First-principles data

Calculations on a neutral V_Br center in cesium bromodiiodide in Pnma, orthorhombic (32-atom cell) with GW (G0W0 from r²SCAN) yield a calculated widest gap near the Fermi level of 2.615 eV and a calculated gap between filled and empty levels of 2.615 eV.
With BLYP, we obtain for Cu3V2O8 in P21/c (remark: not the ground state; doubtful: the moment doesn't fit the electron count, so bands are partly filled on this k-mesh) a calculated widest gap near the Fermi level of 1.387 eV and a calculated gap between filled and empty levels of 0.000 eV. When Cu3V2O8 (phase not stated) is measured, the band gap is 2.0 eV (indirect).
With hybrid DFT (HSE06), we obtain for Al2AsSb in P3m1 a calculated widest gap near the Fermi level of 1.173 eV and a calculated gap between filled and empty levels of 1.173 eV.
With r²SCAN+rVV10, we obtain for MnBiAsO5 in P-1 a calculated widest gap near the Fermi level of 2.098 eV and a calculated gap between filled and empty levels of 2.098 eV.
With DFT (r2SCAN), we obtain for Ir substituting for Si in 2H-SiC in P63mc (4.17% Ir) a calculated widest gap near the Fermi level of 1.437 eV and a calculated gap between filled and empty levels of 0.000 eV. Measurements on undoped SiC (2H, P63mc) find a band gap of 3.33 eV.
With DFT (PBEsol), we obtain for P substituting for N in BN in F-43m (1 in 27) a calculated widest gap near the Fermi level of 3.421 eV and a calculated gap between filled and empty levels of 3.421 eV. Experiment gives undoped BN (cubic, F-43m) a band gap of 6.4 eV.
With hybrid DFT (HSE06), we obtain for a Te_Se center in bismuth oxyselenide in I4/mmm, tetragonal (20% Te) a calculated widest gap near the Fermi level of 0.953 eV and a calculated gap between filled and empty levels of 0.953 eV.
With hybrid DFT (HSE06), we obtain for Ba2ZrSnO6 in Fm-3m, cubic a calculated widest gap near the Fermi level of 5.869 eV and a calculated gap between filled and empty levels of 5.869 eV. In experiments on BaZr0.5Sn0.5O3 (alloy, Pm-3m), the band gap is 4.2 eV (UV-vis diffuse reflectance at room temperature).
With HISS, we obtain for a sheet of uranyl metaborate a calculated widest gap near the Fermi level of 6.272 eV and a calculated gap between filled and empty levels of 6.272 eV.
With hybrid DFT (HSE06), we obtain for an Au_Ge center in Ag2GeSiTe4 in Fmm2, orthorhombic (1 in 4) a calculated widest gap near the Fermi level of 0.389 eV and a calculated gap between filled and empty levels of 0.000 eV.
Calculations on Pb3SnSe4 in Cmmm, orthorhombic with HSE12 yield a calculated widest gap near the Fermi level of 0.361 eV and a calculated gap between filled and empty levels of 0.361 eV.
With M06-2X, we obtain for Ir substituting for Rh in CdRh2O4 in I41/amd (1 in 8) a calculated widest gap near the Fermi level of 5.545 eV and a calculated gap between filled and empty levels of 5.545 eV.
Calculations on a neutral O vacancy in LuPO4 in I41/a (24-atom cell) with DD-RSH-CAM yield a calculated widest gap near the Fermi level of 6.980 eV and a calculated gap between filled and empty levels of 6.980 eV. When undoped LuPO4 (I41/amd) is measured, the optical gap is 8.6 eV (host exciton creation energy).
With hybrid DFT (HSE06), we obtain for Cd3Zn6Se3AsTe5 in P1 (close pair) a calculated widest gap near the Fermi level of 1.327 eV and a calculated gap between filled and empty levels of 0.000 eV.
With PBE0, we obtain for Rb3AlF6 in I4/m, tetragonal a calculated widest gap near the Fermi level of 9.353 eV and a calculated gap between filled and empty levels of 9.353 eV.
With hybrid DFT (HSE06), we obtain for a N_O center (10-fold site) in rhombohedral strontium uranate (1 in 16) (remark: doubtful) a calculated widest gap near the Fermi level of 1.788 eV.